r²SCAN run on HgP4 (P21/c), neutral P-on-Hg antisite, 40-atom cell, P-rich finished: formation energy E_f = 1.83 eV
rev-vdW-DF2 run on WMo3Se8 (P-6m2, hexagonal), neutral Mo on the Se site (MoSe) (site 1 of 4), 36-atom supercell, elemental reference states finished: formation energy E_f = 4.85 eV
GGA-PBE run on rhombohedral bismuth ferrite (R3c, rhombohedral), neutral Bi on the Fe site (BiFe), 30-atom supercell finished: net magnetic moment of the simulation cell (spin only) = 5 μ_B, highest spin moment of any atom = 3.556 μ_B
HSEsol run on galena (PbS) (Fm-3m), (001) surface, 9.0 Å film finished: electron affinity χ = 3.44 eV; vs experiment: PbS (Fm-3m): electron affinity 4.6 eV (300 K)
PET-OMat-S (machine-learned potential) run on CuSn4 (Ccce, orthorhombic), (110) face, 11.3 Å thin film finished: surface formation energy = 0.41 J/m²
PBE+D3(BJ) run on Ga2TeSe (P3m1, trigonal) finished: lowest zone-centre optic mode frequency (negative when imaginary) = 20.22 cm^-1
r2SCAN+SOC run on Zr2NbC2N (P-3m1, trigonal), (10-10) face, 8.4 Å thin film finished: E_vac − EF = 3.70 eV
vdW-DF-C09 run on AgAl3 (R-3m, rhombohedral), (010) face, 8.7 Å thin film finished: electronic density of states near the Fermi level (within about 0.2 eV) = 0.356 states/eV per atom
DFT-LDA run on A7 antimony, (0001) face, 3.7 Å thin film finished: electron affinity χ = 4.42 eV
SevenNet-l3i5 (machine-learned potential) run on TaSiC2 (P3m1, trigonal), neutral missing Si atom (VSi), 36-atom supercell, elemental reference states finished: formation energy E_f = 3.81 eV
MACE-MPA-0 (machine-learned potential) run on KNa3Ba2Sn2O8 (P1, triclinic) finished: volume = 16.8 Å³/atom
MACE-MPA-0 (machine-learned potential) run on platinum dibismuthide (I4/mmm, tetragonal) finished: shear modulus (VRH average) = 8.64 GPa, isotropic Young's modulus in the Voigt–Reuss–Hill (VRH) scheme = 24.26 GPa, c11 = 79.57 GPa, c12 = 56.34 GPa, c13 = 26.22 GPa, c33 = 42.96 GPa
GGA-PBEsol run on Hf2ZrTiSi4 (Pm, monoclinic), neutral missing Si atom (VSi) (site 1 of 4), 32-atom supercell finished: mean radial displacement of the defect's first coordination shell (positive outward) = -0.019 Å, maximum host-atom displacement Δr_max = 0.121 Å
GGA-PBE run on SnSiO4 (Pmn2_1, orthorhombic), (100) face, 7.5 Å thin film (remark: doubtful: the cell's symmetry or starting geometry may have kept it from a lower structure) finished: surface formation energy = 1.34 J/m²
GGA-PBEsol run on HfZr2TiO8 (I-4, tetragonal), neutral Hf on the Zr site (HfZr) (4-fold site), 24-atom supercell finished: mean radial displacement of the defect's first coordination shell (positive outward) = -0.014 Å, maximum host-atom displacement Δr_max = 0.016 Å
DFT-LDA run on B3P2Sb (I-4m2, tetragonal) finished: direction-averaged hole mass mh (harmonic mean) = 0.259 mₑ
CHGNet 0.3.0 (machine-learned potential) run on ZnNi3TiSiO8 (R3m, rhombohedral) finished: polycrystalline transverse sound velocity = 2.999 km/s, θD from the mean sound velocity = 461.2 K
SCAN run on NaLiSe (F-43m), (110) surface, 13.8 Å film (remark: doubtful: it includes the strain energy of another functional's geometry) finished: surface formation energy = 0.38 J/m²
GGA-PBE run on TaSnSe4 (P-3m1, trigonal), Sb dopant on a Sn site (SbSn), 1 of 4 replaced finished: electronic density of states near the Fermi level (within about 0.4 eV) = 0.384 states/eV per atom
GGA-PBEsol run on R8 silicon (R-3, rhombohedral), (10-11) face, 5.8 Å film with H-terminated surfaces finished: film thickness t between the outermost non-hydrogen atom centers = 4.750 Å, d_min (non-H atoms only) = 2.323 Å
PBE+D3 run on 4H-silicon carbide, (10-10) face, 10.7 Å film with H-terminated surfaces finished: ionisation energy = 4.99 eV
GGA-PBEsol run on bismuth selenoiodide (Pnma, orthorhombic) finished: E_f = -0.52 eV atom⁻¹; vs experiment: formation enthalpy -102.7 kJ/mol (powder, 298 K, EMF of concentration cells)
MACE-MPA-0 (machine-learned potential) run on TiO2 (P3121) finished: volume = 19.7 Å³/atom; vs experiment: TiO2 (P42/mnm): volume 10.41 Å³/atom (diffraction)
PET-MAD-S 1.6+D3(BJ) (machine-learned potential) run on CdHg4Te5 (R3m, rhombohedral) (remark: without LO-TO splitting) finished: highest-frequency Γ mode without LO–TO splitting = 151 cm^-1; vs experiment: Hg0.8Cd0.2Te (alloy, F-43m): highest zone-centre phonon 154.2 cm⁻¹ (film, 30 K, far-infrared reflectivity)